Calculated properties

compound & space group & system & method & remark & result & observed \\
\hline
In$_{3}$Al$_{4}$P$_{5}$As$_{2}$ & P1 & Sb at the As position (next to 1 Al and 3 In), on 1 of 4 sublattice sites & PBE & - & lattice parameter a 4.082 Å; b lattice parameter 7.091 Å; lattice parameter c 12.25 Å; average distance from the impurity site to the 4 nearest atoms 2.716 Å; ΔV$_{atom}$/V$_{atom}$ 1.566 % & - \\
Mg$_{4}$SnSiO$_{8}$ & F$\bar{4}$3m & neutral interstitial O, relative to the pure elements, supercell of 28 atoms & r2SCAN & doubtful: it includes the strain energy of another functional's geometry & energy of formation 1.29 eV & - \\
lanthanum tantalate & P2/c & - & MACE-MPA-0 (machine-learned potential) & - & average volume per atom 14.1 Å³ per atom & LaTaO4 (Cmc21): volume 13.70 Å³/atom (diffraction) \\
Al5In3N4P4 & Cm & - & PBE & - & average volume per atom 16.9 Å³ per atom & - \\
Cs$_{2}$CaZnBr$_{6}$ & Fm$\bar{3}$m & - & PBE & - & lattice parameter a 11.13 Å; calculated density 4.101 g/cm^3; average distance from each atom to its closest neighbor 2.942 Å; mean separation ⟨d⟩ between cesium and its 12 closest neighbors 3.936 Å & - \\
CoCu & - & (11-20) film, about 7 Å thick, with Ni for the outermost Co & PBE & - & WF 4.42 eV & - \\
KCuS$_{2}$ & Cmcm & - & PBEsol & - & conduction-band effective mass 0.64 m_e & - \\
LuTaS$_{2}$Se$_{2}$ & Pm & two-dimensional crystal, 1-layer-thick film & PET-OMat-S (machine-learned potential) & doubtful: it includes the strain energy of another functional's geometry & heat of formation -1.24 eV atom⁻¹ & - \\
PtS & P42/mmc & - & PBEsol & - & lattice parameter a 3.474 Å; lattice parameter c 6.068 Å; calculated density 10.30 g/cm^3; average distance from each atom to its closest neighbor 2.306 Å; smallest interatomic separation 2.306 Å & a = 3.47, c = 6.1 Å (cooperite), density 10.04 g/cm³ (300 K) \\
FeTeSe & Pmn2$_{1}$ & (100) surface plane, t$_{film}$ = 7.4 Å & PBEsol & doubtful: the k-mesh, or the interpolation on it, may be too coarse & WF 4.87 eV & - \\
MoSeTe & C2/m & two-dimensional crystal, 1-layer-thick film & PBE+D3(BJ) & - & electron affinity 3.76 eV & - \\
MgZn2HgSe4 & Pmm2 & - & PBE & doubtful & mean electronic dielectric constant ε$_{∞}$ 8.197; long-wavelength refractive index n$_{∞}$ averaged over polarisation directions 2.863 & - \\
wurtzite AlAs & P63mc & (11-20) surface, 16.0 Å film & WC & doubtful: it includes the strain energy of another functional's geometry & surface energy per unit area 0.77 J/m2 & - \\
VWMoSi$_{6}$ & Fmm2 & - & PET-MAD-S 1.6 (machine-learned potential) & - & average volume per atom 13.0 Å³ per atom & - \\
silica & I$\bar{4}$ & - & rigid-ion Morse (force field) & doubtful & average volume per atom 16.0 Å³ per atom & SiO2 (P3121): volume 12.58 Å³/atom (diffraction) \\
In$_{2}$NAs & R3m & neutral interstitial As, relative to the pure elements, supercell of 28 atoms & PET-OMAD-S (machine-learned potential) & - & energy of formation 1.40 eV & - \\
YHfC$_{4}$ & Pmmm & Ca at the Y position, 25% Ca-doped & PW91 & - & average DOS within approximately ±0.4 eV of the Fermi level 0.214 states/eV per atom & - \\
ScInTa$_{2}$O$_{8}$ & Cm & - & PBEsol & doubtful & conduction-band effective mass 1.25 m_e & - \\
ilmenite-type magnesium metagermanate & - & neutral H interstitial defect, relative to the pure elements, supercell of 40 atoms & MACE-MPA-0 (machine-learned potential) & - & energy of formation 0.60 eV & - \\
K2NaAlF6 & Fm-3m & Li substituting for Na, 1 in 4 & r2SCAN & - & calculated maximum bandgap in the neighbourhood of the Fermi energy 8.380 eV; calculated E$_{gap}$ (HOMO-LUMO) 8.380 eV & - \\
wurtzite zinc sulphide & P6$_{3}$mc & (10$\bar{1}$0) surface plane, t$_{film}$ = 6.7 Å & HSE06@PBE & - & electron affinity 3.39 eV & ZnS (zincblende, F-43m): electron affinity 3.9 eV \\
SnSi$_{2}$CGe$_{2}$ & P3m1 & (0001) biaxial strain ε$_{∥}$ = -2%, ordered-cell indexing & r2SCAN0 & - & calculated maximum bandgap in the neighbourhood of the Fermi energy 0.896 eV; calculated E$_{gap}$ (HOMO-LUMO) 0.896 eV & - \\
SnGeSe2 & Pmn21 & - & LDA & doubtful: it includes the strain energy of another functional's geometry & heat of formation -0.30 eV atom⁻¹ & - \\
Li$_{2}$ScTa & Pmm2 & - & r2SCAN & - & average DOS within approximately ±0.4 eV of the Fermi level 0.703 states/eV per atom & - \\
MnP-type palladium monogermanide & Pnma & (100) surface plane, t$_{film}$ = 11.4 Å & PBEsol & - & average DOS within approximately ±0.2 eV of the Fermi level 0.393 states/eV per atom & - \\
Li$_{2}$MgZrO$_{4}$ & I$\bar{4}$m2 & (100) surface plane, t$_{film}$ = 4.2 Å & HSE06 & - & valence band maximum below the vacuum level 6.26 eV & - \\
HfZrSi$_{2}$ & P2$_{1}$/c & (100) surface plane, t$_{film}$ = 12.2 Å & r2SCAN+SOC & doubtful: it includes the strain energy of another functional's geometry & surface energy per unit area 2.01 J/m2 & - \\
HfTiN$_{2}$ & P4/mmm & (110) surface plane, t$_{film}$ = 6.6 Å & PBEsol & - & WF 2.50 eV & - \\
Cu2Sb & P4/nmm & (100) surface, 8.1 Å film & PBE & - & average distance from each atom to its closest neighbor 2.563 Å; extent of the slab's atomic coordinates along the surface normal 6.225 Å; smallest interatomic separation 2.502 Å & - \\
TiMoN$_{2}$ & P$\bar{3}$m1 & (10$\bar{1}$0) surface plane, t$_{film}$ = 4.9 Å & PBEsol & - & surface energy per unit area 2.13 J/m2 & - \\
NbCo3 & P63/mmc & (0001) surface, 4.1 Å film & PBE & - & surface energy per unit area 2.53 J/m2 & - \\
CaMg$_{2}$WO$_{6}$ & P2$_{1}$/c & - & MACE-MPA-0 (machine-learned potential) & - & bulk modulus K 120 GPa & - \\